{"formula": "Zr₅Ge₂Te₄", "sg": "R-3m", "case": "(0001) surface plane", "xc": "r2SCAN+D4", "work function [eV]": 5.31}
{"formula": "Hf₂NbSi₂", "sg": "P4/mbm", "case": "(210) surface plane", "xc": "r2SCAN meta-GGA", "surface energy [J/m²]": 2.59}
{"formula": "TiGe₂O₆", "sg": "P4₂/mnm", "case": "temperature: 300", "xc": "derived from AMSET without the carriers' screening of phonons (r2SCAN's bands fitted to HSE06's, with spin-orbit coupling), and from the phonons' Boltzmann equation (r2SCAN+U)", "peak figure of merit with holes at 900 K for the lattice scaled from 300 K": 0.0326}
{"formula": "hexagonal perovskite Ba₅Nb₄O₁₅", "expt.": "smallest direct gap 3.9 eV (powder, diffuse reflectance), band gap 3.8 eV", "xc": "HSEsol", "theoretical least direct gap [eV]": 4.26, "theoretical band gap with spin-orbit coupling [eV]": 4.20, "density [g/cm³]": 6.46, "energy above competing phases [meV/atom]": -41}
{"formula": "L12 trinickel silicide", "case": "(111) surface plane, spin-paired calculation", "xc": "r2SCAN+rVV10", "work function [eV]": 5.17}
{"formula": "orthorhombic ZnGeN2", "sg": "Pna21", "xc": "DD-RSH-CAM with spin-orbit coupling", "theoretical excess of the least direct gap over the band gap by DD-RSH-CAM [eV]": 0.00}
{"formula": "Cu2TiSe3", "sg": "C2/m", "xc": "HSE06 hybrid DFT", "energy of formation [eV per atom]": -0.79}
{"formula": "In4SbP3", "sg": "P-43m", "xc": "HSE06 hybrid DFT", "theoretical least direct gap [eV]": 0.67, "theoretical band gap with spin-orbit coupling [eV]": 0.56}
{"formula": "BaIn₄Se₇", "sg": "Pmn2₁", "xc": "r2SCAN's bands fitted to HSE06's (with spin-orbit coupling)", "band gap of the bands used, in HSE06 with spin-orbit coupling [eV]": 2.02}
{"formula": "AgIn₂AsTe₂", "sg": "I-4m2", "xc": "HSE06 with spin-orbit coupling where it matters, over all directions", "mean electron mass [electron masses]": 0.05}
{"formula": "Ni₃Sb₂Te₂", "sg": "Cm", "xc": "phonons alone in r2SCAN, at 300 K", "mean free path of electrons at 300 K in r2SCAN [nm]": 7.8}
{"formula": "BaTaSe₃", "sg": "P6₃/mmc", "xc": "r2SCAN meta-GGA", "bulk modulus [GPa]": 48}
{"formula": "palladium silicide", "sg": "I4/mmm", "case": "(213) surface plane", "expt.": "Pd2Si (P-62m): work function 5.1 eV (approximate mid-value of reported values)", "xc": "r2SCAN meta-GGA", "work function [eV]": 4.73}
{"formula": "mawsonite (Cu₆Fe₂SnS₈)", "xc": "r2SCAN meta-GGA", "shear modulus [GPa]": 32, "Young's modulus [GPa]": 85}
{"formula": "Cu₂MgSnTe₄", "sg": "I-42m", "xc": "HSE06 hybrid DFT", "net moment [μB per atom]": 0.00}
{"formula": "La₃SbN₂", "sg": "P2₁/m", "case": "temperature: 300", "xc": "r2SCAN meta-GGA", "lattice thermal conductivity along c at 300 K by the Boltzmann equation in r2SCAN [W/(m K)]": 1.35}